Simulation summary

* (112̄0)-oriented CuPt-ordered AlGaAs₂ surface, 8.0 Å film: PBEsol computed band gap 0.98 eV
* rocksalt ScN in Fm3̄m: HSE06 computed band gap 0.93 eV; vs observed: band gap = 1.2 eV (rock salt, ARPES)
* MgZn2O3 in P3m1, (11-20) surface, 9.7 Å film: HSE06@PBE computed band gap 3.36 eV; vs observed: MgZn2O3 (alloy, P63mc): band gap = 3.99 eV (film, optical transmission)
* C in Fmmm, two-dimensional (2D) nanosheet, 1 layer: PBE0 computed band gap 0.00 eV; vs observed: C (graphene): band gap = 0.5 eV (monolayer, film, epitaxial layer periodically bonded to SiC substrate, grown at 1360 C; not free-standing graphene, angle-resolved photoemission)
* MoSTe in R3m, sheet, 1 layer: LDA (VWN)+SOC computed band gap 1.00 eV
* (0 0 1)-oriented SnPtSe surface in P2₁3, 6.4 Å film: PBE computed band gap 0.67 eV
* GaIn₂PAs₂ in Cm: r2SCAN computed band gap 0.57 eV
* WNbCsO₆ in Imma: r2SCAN computed band gap 3.13 eV; vs observed: WNbCsO6 (alloy, Fd-3m): band gap = 3.5 eV (diffuse reflectance)